When ruthenium cobalt nickel silicide (RuCoNiSi₆) (space group I4mm) (at 6 GPa) is calculated with MACE-MPA-0 (machine-learned potential), the volume is 13 Å³/atom.
We ran DFT-PBE on Re₂AgIn intermetallic (space group P4/mmm) and found that its density of states within about 0.2 eV of the Fermi level is 1.127 states/eV per atom and its mean Fermi velocity is 3.995 10⁵ m/s.
When niobium tungsten molybdenum selenide (NbW₂MoSe₈) (space group Imm2) (at 1.5 GPa) is calculated with PBE+D3(BJ), the volume is 20 Å³/atom.
We ran DFT (r2SCAN) on PbTi₂SiO₈ (space group P3m1) (at 1 GPa) and found that its mean electron effective mass is 0.81 m_e.
We ran DFT-PBEsol on ZrSnGeSi₃N₈ (space group R3m) (+2.4% uniaxial strain along [0001]) and found that its volume is 10 Å³/atom.
We ran DFT-PBEsol on Ag₄PdNiSn₂ intermetallic (space group P-4m2) and found that its volume is 17 Å³/atom.
When orthorhombic indium(II) sulfide (-2.25% biaxial strain in the (001) plane, other dimensions held) is calculated with DFT-PBEsol, the mean distance to the nearest neighbour is 2.489 Å, the shortest distance from In to its first shell of neighbours is 2.489 Å and the longest distance from In to its first shell of neighbours is 2.729 Å.
When unstrained BaS (Fm-3m) is measured, the highest zone-centre phonon is 150 cm⁻¹ (infrared reflection TO mode). When rock-salt barium monosulfide (space group Fm-3m) (+1% uniaxial strain along [110]) is calculated with PW91 (remark: without LO-TO splitting), the highest zone-center phonon frequency is 141 cm-1.